Calculated properties

Calculations on MnPt4 (I4/m) with DFT-r2SCAN yield a volume of 15.1 Å³ per atom.
With r2SCAN+rVV10, we obtain for the (22-1) surface plane of PbBiGaHf2Ti3O16 (P-1) a semilocal ionisation energy of 7.66 eV and a semilocal electron affinity of 5.54 eV.
Calculations on Hf8B4O3 (R-3m) with DFT-r2SCAN yield a bulk modulus of 176 GPa.
Calculations on layered perovskite Rb2MgF4 with r2SCAN+rVV10 yield a bulk modulus of 52 GPa.
With r2SCAN+rVV10, we obtain for Mg4Re2Te3O20 (P-3) a density of 5.52 g/cm³ and a cohesive energy of 4.83 eV/atom.
With PET-MAD, on structures that it relaxed and DFT didn't, we obtain for the (31-1) surface of Mn2Pt2Cu3 (C2/m) (remark: on (31−1), next to Cu and Mn) an energy of H2's fragments side by side by a learned potential, which relaxed the structures of -1.58 eV.
With DFT-r2SCAN, we obtain for Eu2NiN (Cmcm) a density of 8.18 g/cm³, an energy above competing phases of 121 meV/atom, a cohesive energy of 4.05 eV/atom and a states at Fermi level of 1.68 per eV per atom.
Calculations on GdAlO3 perovskite (Pnma) with DFT-r2SCAN yield a lowest optical vibration at Γ of 96 cm⁻¹.
Calculations on Na2CdGeO4 (I-42m) (face: (0 0 1)) with a learned potential, on slabs that it relaxed and DFT didn't yield a mean surface energy of the equilibrium shape, from slabs that a learned potential relaxed and DFT didn't of 0.90 J/m², a share of the equilibrium shape on its main form of face, from slabs that a learned potential relaxed and DFT didn't of 46 %, a flatness of the equilibrium shape, from slabs that a learned potential relaxed and DFT didn't of 1, an elongation of the equilibrium shape, from slabs that a learned potential relaxed and DFT didn't of 1.12, a sphericity of the equilibrium shape, from slabs that a learned potential relaxed and DFT didn't of 0.90 and a share of the equilibrium shape on {001}, from slabs that a learned potential relaxed and DFT didn't of 12 %.
With r2SCAN+rVV10, we obtain for ordered Ga0.5Al0.5Te (R3m) a bulk modulus of 26 GPa.
Calculations on Mg3In2AlP3Se2S (Pmn21) with DFT-HSE06 yield a theoretical least direct gap of 2.63 eV.
Calculations on Ta2HgC (P-3m1) with DFT-r2SCAN yield a formation energy of -0.42 eV per atom.
Calculations on Mg10Zn5RuF32 (Pmmm) with DFT-r2SCAN yield a formation energy of -3.28 eV per atom.
With G0W0@r2SCAN (with r2SCAN's spin-orbit coupling added), we obtain for thoreaulite (SnTa2O6) a theoretical least direct gap by G0W0 with spin-orbit coupling of 3.74 eV and a theoretical excess of the least direct gap over the band gap by G0W0 with spin-orbit coupling of 0.03 eV.
With DFT-HSE06, we obtain for chalcopyrite cadmium silicon arsenide (I-42d) a magnetic moment of 0.00 μB per atom.
With RPA, on RPBE's structures, we obtain for the (0001) surface plane of LiPt2 (P-3m1) (sites: 1) an adsorption energy of H in the RPA of -0.30 eV, an adsorption energy of OOH in the RPA of 4.86 eV and an adsorption energy of H less that of OOH in the RPA of -5.16 eV.
Calculations on rock-salt protactinium nitride with DFT-r2SCAN yield a theoretical band gap of 0.00 eV.
With DFT-HSE06, we obtain for Sr5Ru3H16 (Imm2) a theoretical band gap of 2.32 eV.
With DFT-r2SCAN, we obtain for Zn2Ti4N3 (P-3m1) a magnetic moment of 0.00 μB per atom.
Calculations on PdHf8As4Te8 (R-3m) with DFT-r2SCAN yield a volume of 24.9 Å³ per atom.
Calculations on Li3Ta8Ir8Al3Sn3Ge2 (R3m) with DFT-r2SCAN yield a theoretical least direct gap of 0.99 eV.
With r2SCAN+rVV10, we obtain for spinel HgAl2S4 a formation energy of -0.99 eV per atom.
Calculations on AgTaF8 (Pbcn) with r2SCAN+rVV10 yield a magnetic moment of 0.00 μB per atom.
With r2SCAN+rVV10, we obtain for Li4Mg2Bi2Se (P-3m1) a theoretical band gap of 1.30 eV.
With DFT-HSE06, we obtain for ZnBe3Te4 (P-43m) a theoretical least direct gap of 2.70 eV.
With DFT-r2SCAN, we obtain for the (010) surface plane of Li4TeO5 (P-1) a surface energy of 0.71 J/m².
Calculations on the (001) surface plane of Zr2Cd3 (I4/mmm) (slab: large) with RPBE (remark: relaxed again to a volume 10% larger than its try's) yield an adsorption energy of H by RPBE of 0.27 eV, an adsorption energy of OH by RPBE of -0.06 eV and an adsorption energy of H less that of OH by RPBE of 0.33 eV.
Calculations on palladium(II) selenide (P42/mmc) with DFT-r2SCAN yield a magnetic moment of 0.00 μB per atom.
With DFT-HSE06, we obtain for ordered In0.8Ga0.2As (I-4) a theoretical band gap of 0.57 eV. When In0.8Ga0.2As (alloy, zinc blende, F-43m) is measured, the band gap is 0.52 eV (film, 300 K, photoluminescence).
Calculations on SrAl2S4 (Cccm) with DFT-HSE06 yield a theoretical least direct gap of 2.69 eV and a theoretical band gap with spin-orbit coupling of 2.40 eV.
Calculations on the (101) surface of TiNi2Pt10Zn3 (P4/mmm) with DFT-r2SCAN yield a surface energy of 1.77 J/m².
Calculations on the (001) surface plane of AgAu2TaTe4 (P-42m) with r2SCAN+rVV10 yield a surface energy of 0.42 J/m².